With DFT (PBEsol), we obtain for Au [Fm-3m] a bulk modulus B0 of 175 GPa. Experiment gives Au (Fm-3m) a bulk modulus of 166 GPa (approximate).

With DFT (PBEsol), we obtain for rhombohedral BAl3As4 [R3m, #160] a bulk modulus B0 of 79 GPa.

With PET-OMAD-S (machine-learned potential), we obtain for ZnSe [Fm-3m] a bulk modulus B0 of 77 GPa. As measured, ZnSe (zincblende, F-43m) has a bulk modulus of 62.4 GPa.

With DFT (PBEsol), we obtain for cubic VWSi [F-43m, #216] a bulk modulus B0 of 164 GPa.

Calculations on fluorite-type PtSn2 [Fm-3m] with DFT (PBEsol) yield a bulk modulus B0 of 106 GPa.

With DFT (PBEsol), we obtain for tetragonal Co2HfSi2 [I4/mmm, #139] a bulk modulus B0 of 207 GPa.

Calculations on cubic VW3 [Fm-3m, #225] with DFT (PBEsol) yield a bulk modulus B0 of 297 GPa.

Calculations on BaZn2P2 [I4/mmm] with PET-OMAD-S (machine-learned potential) yield a bulk modulus B0 of 59 GPa.

Calculations on trigonal Ga4As3Sb [P3m1, #156] with PET-OMAD-S (machine-learned potential) yield a bulk modulus B0 of 58 GPa.

Calculations on wurtzite BeO with DFT (PBE) yield a bulk modulus B0 of 211 GPa. In the lab, it shows a bulk modulus of 240 GPa.

With DFT (PBEsol), we obtain for trigonal NaLi5Sb2 [P3m1, #156] a bulk modulus B0 of 27 GPa.

With DFT (PBEsol), we obtain for wurtzite BAs [P63mc] a bulk modulus B0 of 141 GPa. Experiment gives BAs (cubic, F-43m) a bulk modulus of 142 GPa (single crystal).

Calculations on BN [F-43m] (-2% biaxial strain in the (001) plane) with DFT (PBEsol) yield a bulk modulus B0 of 432 GPa. When unstrained BN (cubic, F-43m) is measured, the bulk modulus is 369 GPa.

With DFT (PBEsol), we obtain for wurtzite ZnS ((0001) biaxial strain, ε = +0.75%) a bulk modulus B0 of 76 GPa. When unstrained ZnS (P63mc) is measured, the bulk modulus is 76 GPa (single crystal).

With DFT (PBE), we obtain for rock-salt SrSe [Fm-3m] a bulk modulus B0 of 41 GPa. Experimentally, SrSe (Fm-3m) has a bulk modulus of 46.7 GPa (298 K, isothermal).

Calculations on tetragonal TiWRuCu [P4mm, #99] with PET-OMAD-S (machine-learned potential) yield a bulk modulus B0 of 211 GPa.